A neutral vanadium vacancy in Ta2VO6 (C2/m) (36-atom cell) was studied in GW (G0W0 from r2SCAN), where its calculated highest occupied to lowest unoccupied eigenvalue gap equals 1.639 eV.
Within DFT (r2SCAN), Ca5Ga2Al (Fmmm) is found to have an average DOS within approximately ±0.4 eV of the Fermi level of 0.734 states/eV per atom.
Substitutional Mn on the Co site (site 1 of 2) in Fe13Co2Ni (P4/mmm) (1 in 4) was studied in r2SCAN+rVV10 (remark: doubtful: it includes the strain energy of another functional's geometry), where its energy of substitution equals 0.8 eV.
Ba2Sr3Ca4 (C2/m) was studied in MACE-MPA-0 (machine-learned potential), where its formation energy from the elements equals 0.0 eV/atom.
Within DFT (r2SCAN), a film, in (110) orientation, of molybdenum dioxide (about 10 Å thick) is found to have an average DOS within approximately ±0.2 eV of the Fermi level of 0.379 states/eV per atom.
the Ta4W5 (101) surface (I4/mmm) (6.1 Å film) was studied in r2SCAN+SOC, where its work function Φ equals 4.1 eV.
1T''-vanadium ditelluride was studied in HSE03, where its calculated E_g equals 0.0 eV.
Substitutional Ge on the Al site in Zn3GaAlN4 (Cc) (16.7% Ge) was studied in DFT (r2SCAN), where its cell parameter a equals 14.40 Å, its cell parameter along the b axis equals 6.444 Å, its c equals 5.639 Å, its doped-site bond distance d_avg, averaged over the 4 nearest neighbours equals 1.888 Å and its volumetric strain based on volume per atom equals 0.821 %.
ordered Ta0.5Nb0.5W (F-43m) was studied in DFT (r2SCAN), where its average DOS within approximately ±0.4 eV of the Fermi level equals 0.711 states/eV per atom.
A neutral O vacancy in LaTiO3 (R-3c) (30-atom cell, from the pure elements) was studied in DFT (r2SCAN), where its formation enthalpy equals 6.1 eV.
Within evGW@r2SCAN, Sb2GeO5 (Cmc21) is found to have a calculated E_g of 4.5 eV.
Within hybrid DFT (HSE06), Al substituting for Sn in SnS2 (I-42d) (1 in 10) (remark: doubtful: it includes the strain energy of another functional's geometry) is found to have an energy of substitution of -0.1 eV.
Within LAK, Se substituting for Te (10-fold site) in Tl5Te3 (I4/mcm) (1 in 12) is found to have an average DOS within approximately ±0.4 eV of the Fermi level of 0.379 states/eV per atom.
the LiVSe2 (11-20) surface (R3m) (10.1 Å film) was studied in SCAN+rVV10, where its ionization energy equals 5.0 eV.
Within DFT-PBEsol, the BaScP (101) surface (P4/nmm) (7.8 Å film) is found to have a work function Φ of 2.3 eV.
Within DFT (LDA), a neutral Se vacancy in Sb2SeTe2 (P21/m) (40-atom cell) is found to have a calculated highest occupied to lowest unoccupied eigenvalue gap of 0.042 eV.
La3Pd3PtGa4 (Imm2) was studied in PET-MAD-S 1.6 (machine-learned potential), where its arithmetic mean of the Voigt and Reuss shear moduli equals 14.99 GPa, its VRH-averaged elastic modulus E equals 42.27 GPa, its highest Γ-point phonon frequency of the simulation cell equals 204.3 1/cm, its La3Pd4Ga4–La3Pt4Ga4 mixing energy (Immm endmembers as reference) equals 6.917 meV per atom, its Poisson's ratio (Hill) equals 0.410 and its longitudinal acoustic velocity (polycrystalline average) equals 3.409 km/s.
MnCoGe (P-62m) was studied in DFT-PBEsol, where its magnetic moment equals 1.3 μB/atom. When MnCoGe (Pnma) is measured, the saturation moment per atom is 1.387 μB (polycrystal, 5 K, SQUID magnetometry).
A neutral Mn vacancy in Li2ScMnSe4 (P2/m) (32-atom cell) was studied in hybrid DFT (HSE06), where its average DOS within approximately ±0.4 eV of the Fermi level equals 0.155 states/eV per atom, its DOS spin polarization near E_F equals 69.90 %, its total magnetic moment per cell equals 9 Bohr magnetons and its maximum local spin moment equals 4.021 Bohr magnetons.
Within DFT-PBEsol, Zr3Si2 (P4/mbm) is found to have a formation energy from the elements of -1.0 eV/atom. In the lab, it shows a formation enthalpy of -92 kcal/mol (tetragonal).
Within hybrid DFT (HSE06), a neutral Al vacancy in Fe5Al2 (R-3m) (28-atom cell, Fe-rich) (remark: doubtful: it includes the strain energy of another functional's geometry) is found to have a formation enthalpy of 1.5 eV.
Within DFT-PBEsol, the (100) surface of La5CoAu2 (Pbam) (13.5 Å film) is found to have a γ_surf of 0.8 J/m2.
Within hybrid DFT (HSE06), the MnP-type zirconium monotelluride (110) surface (Pnma) (5.0 Å film) is found to have a calculated E_g of 0.0 eV.
Cr substituting for Ag in delafossite AgInO2 (R-3m) (14.3% Cr) was studied in DFT (r2SCAN), where its total magnetic moment per cell equals 4.926 Bohr magnetons.